crystal  space group  case  theory  calculated band gap [eV]  experiment
cubic boron nitride  -  -  WC  4.36  band gap = 6.4 eV (zincblende, 300 K, indirect)
HfSiC<sub>2</sub>  R3m  (11-20) surface, 9.8 Å thin film  PBEsol  0.77  -
AlGaB2As4  P-42m  -  PBEsol  0.61  -
Sn<sub>4</sub>Co<sub>8</sub>VTi<sub>3</sub>  Pm-3m  -  PBEsol  0.00  -
Nb3CN2  P-6m2  (11-20) surface, 6.0 Å film  PBE  0.00  -
Li2TaNbO6  R-3  (11-20) surface, 7.8 Å film  HSE06@PBE  4.61  -
GeSiO<sub>4</sub>  P2<sub>1</sub>  -  PBEsol  4.14  -
SnCuO<sub>2</sub>  -  sheet  PBE+D3(BJ)  0.91  -
BiAu<sub>2</sub>In  P-6m2  (11-20) surface, 4.4 Å thin film  PBE  0.00  -
LiPd2Sn  Fm-3m  -  PBE  0.00  -
Ag2PAs2Br  Pmn21  -  PBE  0.00  -
Si  C2/m  (001) surface, 14.1 Å film, hydrogen-capped  revPBE  0.81  bulk Si (phase not stated): band gap = 1.1 eV (indirect, bulk)
Sn<sub>2</sub>TiZrS<sub>8</sub>  P2  sheet, 2L  PBE+D3(BJ)  0.79  -
Ge<sub>6</sub>Si  C2/m  (0 0 1) surface, slab thickness 9.2 Å, H-passivated  LDA  0.77  -
In<sub>2</sub>AsSb  P3m1  -  HSE06  0.00  InAs0.50Sb0.50 (alloy, zinc blende, F-43m): band gap = 0.11 eV (film, 5 K, magneto-infrared transmission)
B<sub>2</sub>AsSb  P3m1  (11-20) surface, 3.6 Å thin film  PBEsol  0.90  -